DFT results

Co₂IrTa [P4/mmm] by MS2 => cell volume per atom 12.7 Å3/atom
altaite (PbTe) by WC => cell volume per atom 33.7 Å3/atom; vs measured: volume = 33.36 Å³/atom (120 K, diffraction)